Calculated properties

Q: What does rev-vdW-DF2 give for ReVNb₂ in P2/m, No. 10 (ε = +2% along [010], all other strain components zero)?
A: The density of electronic states g(E) within roughly 0.2 eV on either side of the Fermi level is 0.783 states/eV per atom and the mean Fermi speed is 4.855 10⁵ m/s.

Q: What does rVV10 give for MoTaTe₄ in P2/m, No. 10?
A: The density of electronic states g(E) within roughly 0.2 eV on either side of the Fermi level is 0.609 states/eV per atom.

Task: estimate the LDA result for Heusler SnCuRh₂ in Fm-3m, No. 225 ((001) in-plane biaxial strain of +3.6%, no out-of-plane cell relaxation).
Answer: density of electronic states g(E) within roughly 0.2 eV on either side of the Fermi level 0.391 states/eV per atom, mean Fermi speed 5.153 10⁵ m/s, strain energy per atom 46.83 meV per atom and ⟨σ_∥⟩ (tension positive) 13.72 GPa

Q: What does GGA-PBE give for PtSi in P6₃/mmc, No. 194 (P = 12 GPa)?
A: The density of electronic states g(E) within roughly 0.2 eV on either side of the Fermi level is 0.347 states/eV per atom, the mean Fermi speed is 8.895 10⁵ m/s and the H − H(Pnma) is 149.4 meV per atom.

Q: What does PBE+SOC give for InGaPSb in P3m1 (+4.5% shear strain between [1-100] and [11-20])?
A: The density of electronic states g(E) within roughly 0.2 eV on either side of the Fermi level is 0.147 states/eV per atom.

Q: What does LDA give for Ta₄GeC₃ in P-43m, No. 215 (in the Ti₄GeC₃ lattice)?
A: The density of electronic states g(E) within roughly 0.2 eV on either side of the Fermi level is 0.382 states/eV per atom.

Q: What does GGA-PBE give for TiV2WN4 in Pmm2?
A: The density of electronic states g(E) within roughly 0.2 eV on either side of the Fermi level is 0.147 states/eV per atom.

Task: estimate the PBEsol+SOC result for Ni₂BaP₂ in I4/mmm, No. 139 (-2% (001) biaxial strain).
Answer: density of electronic states g(E) within roughly 0.2 eV on either side of the Fermi level 0.760 states/eV per atom

Q: What does GGA-PBEsol give for VHfSiGe in Pmm2, No. 25 (+3.6% (001) biaxial strain)?
A: The density of electronic states g(E) within roughly 0.2 eV on either side of the Fermi level is 0.496 states/eV per atom, the strain energy per atom is 26.97 meV per atom and the ⟨σ_∥⟩ (tension positive) is 8.132 GPa.

Task: estimate the GGA-PBE result for GaGeSbTe4 in I-4m2 (on the lattice of ScGeSbTe4).
Answer: density of electronic states g(E) within roughly 0.2 eV on either side of the Fermi level 0.617 states/eV per atom

Q: What does GGA-PBE give for MoWN₂ in P-3m1, No. 164?
A: The density of electronic states g(E) within roughly 0.2 eV on either side of the Fermi level is 0.433 states/eV per atom and the mean Fermi speed is 7.423 10⁵ m/s.

Q: What does rVV10 give for NbTiSr₂O₆ in P4/mmm, No. 123?
A: The density of electronic states g(E) within roughly 0.2 eV on either side of the Fermi level is 0.205 states/eV per atom.

Task: estimate the GGA-PBEsol result for Bi₂MnLi in P4/nmm, No. 129 (remark: not the ground state).
Answer: density of electronic states g(E) within roughly 0.2 eV on either side of the Fermi level 0.702 states/eV per atom, spin polarization near E_F -20.50 % and maximum local spin moment 3.367 Bohr magnetons

Q: What does GGA-PBEsol give for Fe₃Si in Pm-3m, No. 221?
A: The density of electronic states g(E) within roughly 0.2 eV on either side of the Fermi level is 0.901 states/eV per atom, the mean Fermi speed is 2.072 10⁵ m/s, the spin polarization near E_F is -50.29 %, the Voigt–Reuss–Hill shear modulus is 64.46 GPa, the Young's modulus (Voigt–Reuss–Hill average) is 175.2 GPa and the elastic stiffness coefficient c11 is 237.9 GPa.
As measured, Fe3Si (Fm-3m) has a shear modulus of 88 GPa (experimental value quoted from Rausch and Kayser) and a Young's modulus of 203.07 GPa.

Task: estimate the r²SCAN+rVV10 result for VZrN₂ in R-3m, No. 166 (P = 2 GPa).
Answer: density of electronic states g(E) within roughly 0.2 eV on either side of the Fermi level 0.481 states/eV per atom and mean Fermi speed 4.331 10⁵ m/s

Task: estimate the PBE+D3(BJ) result for SrCuO2 in Cmcm (-1.5% biaxial strain in the (001) plane, other dimensions held).
Answer: density of electronic states g(E) within roughly 0.2 eV on either side of the Fermi level 0.174 states/eV per atom

Task: estimate the GGA-PBE result for Ge3C in R3m.
Answer: density of electronic states g(E) within roughly 0.2 eV on either side of the Fermi level 0.157 states/eV per atom and mean Fermi speed 4.393 10⁵ m/s

Task: estimate the optB88-vdW result for GaIn₂As₂Sb in P-3m1, No. 164.
Answer: density of electronic states g(E) within roughly 0.2 eV on either side of the Fermi level 0.511 states/eV per atom

Q: What does GGA-PBEsol give for B31 NiSi ((001) in-plane biaxial strain of +1.5%, no out-of-plane cell relaxation)?
A: The density of electronic states g(E) within roughly 0.2 eV on either side of the Fermi level is 0.266 states/eV per atom, the strain energy per atom is 6.948 meV per atom and the ⟨σ_∥⟩ (tension positive) is 6.193 GPa.

Task: estimate the GGA-PBEsol result for MoSb₂ in Pnnm, No. 58 (in the CrSb₂ lattice).
Answer: density of electronic states g(E) within roughly 0.2 eV on either side of the Fermi level 0.791 states/eV per atom

Task: estimate the MS2 result for NiIr₂HfSi₄ in Pm, No. 6 (-0.8% (010) biaxial strain).
Answer: density of electronic states g(E) within roughly 0.2 eV on either side of the Fermi level 0.496 states/eV per atom

Q: What does rSCAN give for Nb₄TaC₅ in Amm2, No. 38 (in the TaNb₄N₅ lattice)?
A: The density of electronic states g(E) within roughly 0.2 eV on either side of the Fermi level is 0.705 states/eV per atom.

Task: estimate the GGA-PBEsol result for HfZrN in Cmmm (on the lattice of HfTiN).
Answer: density of electronic states g(E) within roughly 0.2 eV on either side of the Fermi level 0.480 states/eV per atom

Task: estimate the GGA-PBEsol result for Zn₅Cd₃ in Pmm2, No. 25.
Answer: density of electronic states g(E) within roughly 0.2 eV on either side of the Fermi level 0.266 states/eV per atom

Task: estimate the GGA-PBE result for IrV₂ZrSi₄ in Pm, No. 6.
Answer: density of electronic states g(E) within roughly 0.2 eV on either side of the Fermi level 0.547 states/eV per atom

Q: What does revPBE give for Al₃Ga in C2/m, No. 12 (+3% (001) biaxial strain)?
A: The density of electronic states g(E) within roughly 0.2 eV on either side of the Fermi level is 0.396 states/eV per atom, the strain energy per atom is 9.591 meV per atom and the ⟨σ_∥⟩ (tension positive) is 3.012 GPa.

Q: What does GGA-PBEsol give for HfTi3Si4 in Pmmm (+1% biaxial strain in the (010) plane, other dimensions held)?
A: The density of electronic states g(E) within roughly 0.2 eV on either side of the Fermi level is 0.549 states/eV per atom and the ⟨σ_∥⟩ (tension positive) is 3.466 GPa.

Q: What does GGA-PBEsol give for Co₂Rh in C2/m, No. 12 (uniaxial [010] strain of -1%)?
A: The density of electronic states g(E) within roughly 0.2 eV on either side of the Fermi level is 1.470 states/eV per atom, the spin polarization near E_F is -17.81 %, the maximum local spin moment is 1.703 Bohr magnetons, the strain energy per atom is 1.232 meV per atom and the σ (uniaxial, tension positive) is -3.357 GPa.

Task: estimate the GGA-PBEsol result for Co₆WTa in P4/mmm, No. 123 (uniaxial [110] strain of -2.4%).
Answer: density of electronic states g(E) within roughly 0.2 eV on either side of the Fermi level 0.973 states/eV per atom and maximum local spin moment 0.000 Bohr magnetons

Q: What does LDA give for SnWS2Te2 in P3m1?
A: The density of electronic states g(E) within roughly 0.2 eV on either side of the Fermi level is 0.564 states/eV per atom.

Q: What does WC give for Pd3AgCu2Sn2 in Pm (+0.8% biaxial strain in the (001) plane)?
A: The density of electronic states g(E) within roughly 0.2 eV on either side of the Fermi level is 0.370 states/eV per atom, the strain energy per atom is 1.093 meV per atom and the ⟨σ_∥⟩ (tension positive) is 1.285 GPa.

Task: estimate the WC result for Al₂CoNi₂Pt in P4mm, No. 99.
Answer: density of electronic states g(E) within roughly 0.2 eV on either side of the Fermi level 0.848 states/eV per atom, spin polarization near E_F -42.66 % and maximum local spin moment 1.204 Bohr magnetons